First-principles data

* SnSi5C6 (Cm): PBE (remark: without LO-TO splitting) highest-frequency Γ mode without LO–TO splitting 843 cm⁻¹
* tetradymite-type Sb2SeTe2, -0.8% (0001) biaxial strain: PET-OMAD-S+D3(BJ) (machine-learned potential) (remark: without LO-TO splitting) highest-frequency Γ mode without LO–TO splitting 179 cm⁻¹ [expt.: unstrained Sb2SeTe2 (rhombohedral tetradymite-type, R-3m): highest zone-centre phonon 168 cm⁻¹ (300 K, polarised micro-Raman)]
* wurtzite MgTe (P63mc), -0.75% biaxial strain in the (0001) plane: optB88-vdW (remark: without LO-TO splitting) highest-frequency Γ mode without LO–TO splitting 268 cm⁻¹
* quartz (SiO2) (P3121): PET-MAD-S 1.6 (machine-learned potential) (remark: without LO-TO splitting) highest-frequency Γ mode without LO–TO splitting 1113 cm⁻¹ [expt.: highest zone-centre phonon 1157 cm⁻¹ (1.5 K, infrared reflectivity fit)]
* Ga4Sb3P (P-43m): PBE (remark: without LO-TO splitting) highest-frequency Γ mode without LO–TO splitting 289 cm⁻¹
* sodium lutetium oxide NaLuO2 (R-3m): PBE (remark: without LO-TO splitting) highest-frequency Γ mode without LO–TO splitting 485 cm⁻¹
* nickel oxide NiO (P42/mmc), -2% [100] uniaxial strain: r2SCAN (remark: without LO-TO splitting) highest-frequency Γ mode without LO–TO splitting 703 cm⁻¹ [expt.: unstrained NiO (R-3m): highest zone-centre phonon 398.6 cm⁻¹ (295 K, infrared reflectivity)]
* Ge3Si3N8 (P-6): PBEsol (remark: without LO-TO splitting) highest-frequency Γ mode without LO–TO splitting 977 cm⁻¹
* magnesium ruthenium antimonide MgRuSb2 (R3m): PET-OMat-S (machine-learned potential) (remark: doubtful: it relaxed to a cell whose proportions differ from the given one's by over 8%; without LO-TO splitting) highest-frequency Γ mode without LO–TO splitting 248 cm⁻¹
* CdHgTe2 (P3m1), -2% uniaxial strain along [11-20]: Stillinger-Weber (force field) (remark: without LO-TO splitting) highest-frequency Γ mode without LO–TO splitting 199 cm⁻¹
* tetrataenite (NiFe), +2% (001) biaxial strain: SevenNet-l3i5 (machine-learned potential) (remark: without LO-TO splitting) highest-frequency Γ mode without LO–TO splitting 243 cm⁻¹
* In8N7P (Cm): SevenNet-l3i5 (machine-learned potential) (remark: without LO-TO splitting) highest-frequency Γ mode without LO–TO splitting 532 cm⁻¹